DFT results

HgCd2S2Se in No. 1
functional: PET-OMat-S+D3(BJ) (machine-learned potential)
aggregate shear-wave velocity VS: 1.668 km/s
elastic Debye temperature θD: 194.9 K

WMoO4 in Cmmm, -2.25% uniaxial strain along [001], other dimensions held
functional: hybrid DFT (HSE06)
calculated bandgap energy: 0.00 eV

CoMn2CrTa2 in No. 12
functional: DFT (r2SCAN)
min. optical phonon freq. at Γ (imag. as negative): 117.1 cm⁻¹

HgMn3Se3Te in P3m1
functional: DFT (PBEsol)
remark: not the ground state
calculated bandgap energy: 0.00 eV

CuAcSeO6 in No. 149
functional: DFT (r2SCAN)
remark: doubtful: two programs disagree under PBEsol
magnetic moment per atom: 0.22 μB per atom

SrAlGaB2O7 in R3
functional: hybrid DFT (HSE06)
calculated bandgap energy: 6.09 eV

BeNaP in No. 187
functional: DFT (PBEsol)
effective mass of electrons: 0.39 m_0

GaSiP in No. 160
functional: DFT (PBEsol)
elastic Debye temperature θD: 479.9 K

ScIn2YO6 in No. 1, on the lattice of La2YScO6
functional: M08-HX
calculated smallest direct gap: 6.005 eV

NaAlTe2 in R-3m
functional: MS-B86bl
mh* (harmonic average over directions): 0.394 m_0

CaNbB4 in P6/mmm
functional: DFT (r2SCAN)
average DOS within approximately ±0.4 eV of the Fermi level: 0.274 states/eV per atom

MoW3S4O4 in No. 6, -2% uniaxial strain along [100]
functional: optB88-vdW
strain-induced change in total energy: 5.944 meV per atom
uniaxial stress (+ tensile, − compressive): -6.431 GPa

AlGa3Se6 in P1
functional: hybrid DFT (HSE06)
remark: without LO-TO splitting
top zone-centre optical mode: 405 cm⁻¹

Ti3VC2N2 in No. 123
functional: DFT (r2SCAN)
atomic volume: 9.5 A^3/atom

Sn2Ca4Se5S in No. 5
functional: DFT (r2SCAN)
mh* (harmonic average over directions): 0.269 m_0
highest Gamma-point phonon wavenumber of the calculated cell: 225.1 cm⁻¹
mixing energy relative to Ca2SnS3 and Ca2SnSe3 in the Immm structure: 3.912 meV per atom

MgCu2GeSe4 in I-42m, -1.5% uniaxial strain along [001]
functional: PET-OMat-S (machine-learned potential)
remark: without LO-TO splitting
top zone-centre optical mode: 279 cm⁻¹

AuKNaAs in No. 40
functional: optB88-vdW
formation energy from the elements: -0.53 eV per atom

Ti3S in No. 63
functional: DFT (PBEsol)
elastic Debye temperature θD: 528.7 K

ordered Ga0.25Al0.75N in No. 160, +2% biaxial strain in the (0001) plane, other dimensions held
functional: DFT (r2SCAN)
calculated bandgap energy: 3.46 eV
lab value: Ga0.25Al0.75N (alloy, wurtzite, P63mc): band gap 5.25 eV (film, 300 K, deep-UV photoluminescence)

AlGaSnI6 in R3, +0.5% uniaxial strain along [1-100]
functional: rVV10
strain-induced change in total energy: 0.059 meV per atom
uniaxial stress (+ tensile, − compressive): 0.092 GPa

ordered In1.5Al0.5S3 in No. 8, at 4 GPa
functional: rVV10
min. optical phonon freq. at Γ (imag. as negative): -36.97 cm⁻¹

ordered RuGe0.2Si0.8 in No. 123
functional: DFT (PBEsol)
K0: 270 GPa

CsCl-type LiAu in Pm-3m, 1 + 1 superlattice
functional: DFT (PBEsol)
average DOS within approximately ±0.4 eV of the Fermi level: 0.244 states/eV per atom

InHCl in I4/mmm, at 6 GPa
functional: HISS
calculated smallest direct gap: 3.286 eV